Computed values

When the (101̄0) surface plane of Hf₃TaAl₂C₂ [P3m1] is calculated with r2SCAN+rVV10, the γ_surf is 2.28 J/m^2.
When Sr₂SnO₄ (strontium orthostannate) [Pbam] is calculated with derived from HSE06, and from the study of self-trapping (r2SCAN+rVV10, with the carrier's self-interaction removed), with any spin-orbit correction, the theoretical Eg (incl. any SOC shift) − STH level depth is 2.54 eV.
We ran r2SCAN on ordered ZnSe₀.₅S₀.₅ [P4̄m2] and found that its cell volume per atom is 21.1 Å^3/atom.
We ran r2SCAN+rVV10 on Cu2GeSeS2 [Imm2] and found that its density is 4.97 g/cm^3, its E_hull (compound itself excluded from the hull) is 2 meV/atom and its cohesion energy is 3.91 eV atom⁻¹.
When the (100) surface plane of Zr₃Al [Pm3̄m] is calculated with r2SCAN (remark: on the Zr side of (100), next to Zr), the r2SCAN E_act for H₂O_ads dissociation is 0.16 eV, the H₂O dissociated-state energy with the fragments next to each other (r2SCAN meta-GGA) is -3.49 eV and the H₂O dissociation TS energy (r2SCAN) is -0.705 eV.
When a neutral O-site vacancy (V_O) in Li₂RhO₃ (lithium rhodate(IV)) [C2/m] (in the oxygen-rich limit) is calculated with r2SCAN, the E_f is 2.65 eV.
We ran r2SCAN on IrSb2 [Pa-3] and found that its theoretical band gap is 0.00 eV. When IrSb2 (P21/c) is measured, the band gap is 0.98 eV (polycrystal, from high-temperature transport measurements).
We ran r2SCAN on Zr₃Al₂N [P4₁32] and found that its K0 is 149 GPa.